First-principles data

## wurtzite CdS, sheared by +2.25% between the [0001] and [1-100] axes
DFT (PBEsol) results
elastic strain energy: 0.593 meV/atom
shear component of the stress tensor: 0.338 GPa

## trigonal PtSe3TeZr (space group P3m1, No. 156), lattice parameters set to HfZrSe3Te values
rVV10 results
calculated bandgap: 0.0 eV

## triclinic BrCl2Cu2HgI (space group P1, No. 1), +0.8% equibiaxial strain in (001)
PET-OMat-S (machine-learned potential) results
softest optical mode frequency at q = 0 (negative if unstable): 32.36 cm^-1

## orthorhombic CLaNi2Sb (space group Cmcm, No. 63)
DFT (r2SCAN) results
remark: without LO-TO splitting
ω_max(Γ): 883 cm^-1

## tetragonal Ir2MoTiY (space group I-4m2, No. 119)
DFT (r2SCAN) results
volume: 19 Å³/atom

## AgPCO (space group P21/m)
DFT-LDA results
softest optical mode frequency at q = 0 (negative if unstable): -46.71 cm^-1

## orthorhombic AuBa2Cd3Ge4 (space group C222, No. 21)
vdW-DF3-opt1 results
calculated bandgap: 0.0 eV

## orthorhombic MgS3Sn2 (space group Immm, No. 71)
PET-OMAD-S (machine-learned potential) results
softest optical mode frequency at q = 0 (negative if unstable): -55.56 cm^-1

## orthorhombic AlCuPtRh (space group Pmmm, No. 47)
SCAN results
remark: doubtful: it includes the strain energy of another functional's geometry
formation energy from the elements: -0.7 eV/atom

## orthorhombic Ta3V (space group Cmcm, No. 63)
MACE-MPA-0 (machine-learned potential) results
volume: 17 Å³/atom

## orthorhombic Nb3V2Zn (space group Cmmm, No. 65)
HSE03 results
remark: doubtful: it relaxed to a cell whose proportions differ from the given one's by over 8%
volume: 16 Å³/atom

## orthorhombic CNZr4 (space group Cmmm, No. 65), +1% equibiaxial strain in (010)
HSEsol results
remark: without LO-TO splitting
ω_max(Γ): 621 cm^-1

## SrAgGaGe2 (space group I-4m2)
DFT (PBEsol) results
volume: 21 Å³/atom

## cubic MoTaW2 (space group Fm-3m, No. 225)
optB88-vdW results
Poisson's ratio νH in the Hill approximation: 0.319
longitudinal sound speed in the polycrystalline material: 5.051 km/s
aggregate shear-wave velocity VS: 2.607 km/s
Debye temperature from elastic constants: 341.5 K

## trigonal LaO6TaTi (space group P-31c, No. 163)
hybrid DFT (HSE06) results
calculated bandgap: 5.2 eV

## trigonal Ba3O2P2Se6 (space group P-3m1, No. 164), +0.75% equibiaxial strain in (0001)
DFT (r2SCAN) results
remark: without LO-TO splitting
ω_max(Γ): 1084 cm^-1

## LaTiPt2Zn (space group I-4m2)
OFR2 results
formation energy from the elements: -0.9 eV/atom

## CaYPd4Ga2 (space group P-6m2)
DFT (r2SCAN) results
formation energy from the elements: -0.8 eV/atom

## monoclinic BBaCuSe3 (space group C2/m, No. 12), at 6 GPa
hybrid DFT (HSE06) results
calculated bandgap: 1.3 eV

## tetragonal Co2P2Zr (space group I4/mmm, No. 139)
SOGGA results
softest optical mode frequency at q = 0 (negative if unstable): 163.3 cm^-1

## monoclinic Al2AsGa2N3 (space group Cm, No. 8)
hybrid DFT (HSE06) results
volume: 13 Å³/atom

## cubic Ca6OSi2 (space group Fm-3m, No. 225)
SevenNet-l3i5 (machine-learned potential) results
Voigt–Reuss–Hill shear modulus: 27.22 GPa
Hill Young's modulus EH: 67.66 GPa
elastic stiffness coefficient c11: 71.52 GPa
elastic stiffness coefficient c12: 30.05 GPa
elastic stiffness coefficient c44: 32.65 GPa
Poisson's ratio νH in the Hill approximation: 0.243

## orthorhombic ordered Cd0.5Hg0.25Mg0.25Te (space group Pmm2, No. 25)
HISS results
calculated smallest direct gap: 1.773 eV
orientationally averaged effective hole mass (harmonic average): 0.273 m0
Voigt–Reuss–Hill shear modulus: 15.72 GPa
Hill Young's modulus EH: 41.96 GPa
Poisson's ratio νH in the Hill approximation: 0.334
longitudinal sound speed in the polycrystalline material: 3.303 km/s

## Nb3Ir (space group Pm-3n)
DFT-LDA results
volume: 16 Å³/atom
lab value: volume = 16.92 Å³/atom (diffraction)